DFT results

compound, space group, system, theory, remark, volume [Å3/atom], lab value
PtCdPb, P-43m, -, SCAN, -, 23, -
MnSiN2, Pna21, -, DFT (PBE), -, 11, volume 10.89 Å³/atom (diffraction)
Cd5HgTe6, C2/m, at 1 GPa, PET-MAD-S 1.6 (machine-learned potential), -, 28, -
Ta2NbP3, P-62m, -, PET-OMat-S (machine-learned potential), -, 18, -
LiMg6MnO8, P4/mmm, +2% biaxial strain in the (100) plane, DFT (PBEsol), -, 9, -
GaAl2N3, Immm, +0.8% uniaxial strain along [100], DFT-LDA, -, 9, -
HfV, R-3m, -, MACE-MPA-0 (machine-learned potential), -, 18, -
HfWN2, P-6m2, -, PET-OMAD-S (machine-learned potential), -, 11, -
KLi2Mn6O12, P-3, -, PBE+U, -, 10, -
RuNiCu2, P4/mmm, -, DFT (PBEsol), -, 12, -
BaFe2P2I2, Immm, -, DFT (PBEsol), "doubtful: the cells may differ in a second way, such as a distortion that only some of them made, so their differences needn't come from the stated change", 26, -
Sr2TiSnO6, P4/mmm, -, rigid-ion Morse (force field), -, 13, -
PbZrO2Se, P4mm, +2% biaxial strain in the (100) plane, PET-OMAD-S (machine-learned potential), -, 20, -
TaNb3As2Bi2, Pmm2, +1.5% uniaxial strain along [001], DFT-LDA, -, 20, -
Cd2SSe, P3m1, +1% uniaxial strain along [0001], PET-MAD-S 1.6 (machine-learned potential), -, 27, -
Ba2CaWO6, I4/m, -, DFT (PBE), -, 15, volume 14.76 Å³/atom (diffraction)